First-principles data

LDA run on InAlSeTe in P3m1, +1.6% biaxial strain in the (0001) plane (remark: doubtful: the gap is so narrow that the bands may be inverted) finished: hole mass (harmonic mean over directions) = 0.180 m_e
PBE+U run on MnNa2O4Sn in Pmn21 finished: formation energy = -1.96 eV per atom
PBEsol run on AlCeGe in I41md finished: lattice constant a = 4.193 Å, lattice constant c = 14.73 Å, density = 6.148 g/cm³, mean distance to the nearest neighbour = 2.692 Å, shortest distance from Al to its first shell of neighbours = 2.437 Å, longest distance from Al to its first shell of neighbours = 2.440 Å; vs experimental value: a = 4.282, c = 14.692 Å (295 K, powder X-ray diffraction)
PBEsol+D3(BJ) run on AlGaSe3 in C2/m (remark: doubtful: the gap is so narrow that the bands may be inverted) finished: electron effective mass = 0.07 electron masses
PBEsol run on Ti3CrMo2N6 in P-6, -0.75% biaxial strain in the (0001) plane finished: density of states within about 0.4 eV of the Fermi level = 0.300 states/eV per atom, spin polarisation near the Fermi level = 15.44 %, largest spin moment on one atom = 0.373 μB, energy relative to the unstrained cell = 2.359 meV/atom, mean in-plane stress, positive in tension = -4.822 GPa
PET-OMat-S (machine-learned potential) run on CdMg3S4 in Pm-3m finished: formation energy = -1.18 eV per atom
r2SCAN run on MgO5Zn4 in C2/m (remark: without LO-TO splitting) finished: highest zone-center phonon = 530 cm⁻¹
PBE+D3(BJ) run on BiSb3Te6 in R3m, uniaxial strain ε = -1.2% along [1-100] finished: energy relative to the unstrained cell = 0.738 meV/atom, uniaxial stress, positive in tension = -0.622 GPa
HSE06@PBE run on Ge5Si4Sn in I-4, uniaxial strain ε = +0.5% along [001] finished: calculated band gap = 1.03 eV
PBEsol run on S4WZr in C2 (remark: doubtful: it includes the strain energy of another functional's geometry) finished: energy relative to the I-4 order = -56.00 meV/atom
LDA run on Br2FLi in P4/mmm finished: formation energy = -1.36 eV per atom
PBE run on CdMgSSe in P3m1, in the MgZnSSe lattice (remark: without LO-TO splitting) finished: highest zone-center phonon = 372 cm⁻¹
PBE+D3 run on chalcopyrite copper gallium telluride finished: calculated smallest direct gap = 0.271 eV; vs experimental value: band gap = 1.23 eV (chalcopyrite)
r2SCAN+D3(BJ) run on InN3Sc2 in P-3m1, uniaxial strain ε = +1% along [0001] finished: mean electronic relative permittivity = 8.406, long-wavelength refractive index (mean over directions) = 2.899, birefringence (extraordinary less ordinary index) = -0.029
rev-vdW-DF2 run on ZrNbCN in P4/mmm finished: formation energy = -1.16 eV per atom
PBEsol run on TiWSn4 in Fdd2 finished: volume = 20.8 Å³ per atom
SevenNet-l3i5+D3(BJ) (machine-learned potential) run on polar orthorhombic hafnium dioxide in Pca21 finished: bulk modulus = 217 GPa; vs experimental value: HfO2 (PbCl2 type, Pnma): bulk modulus = 340 GPa
r2SCAN+D3(BJ) run on AlRu2Ti in P4/mmm finished: calculated band gap = 0.00 eV
PBEsol run on beta-tin(IV) nitride, uniaxial strain ε = -3% along [0001] (remark: doubtful: the gap is so narrow that the bands may be crossed or inverted) finished: calculated smallest direct gap = 0.105 eV; vs experimental value: unstrained Sn3N4 (γ, spinel, Fd-3m): band gap = 1.55 eV
mBJ run on LiBS2 (lithium metathioborate) in R3m, P = 4 GPa finished: hole mass (harmonic mean over directions) = 0.909 m_e
SevenNet-0 (machine-learned potential) run on Ni3Sn2Sb2 in Cm, +1% biaxial strain in the (001) plane finished: volume = 18.6 Å³ per atom
PET-MAD-S 1.6 (machine-learned potential) run on SiO2 in I41/amd finished: energy relative to the P6322 structure = 206.2 meV/atom
PBEsol run on AlBiO3 in R3m, +3% biaxial strain parallel to (0001), zero out-of-plane strain finished: electron effective mass = 0.34 electron masses
PBEsol run on HfTiSnSiO8 in I-4m2, at 4 GPa finished: electron effective mass = 2.10 electron masses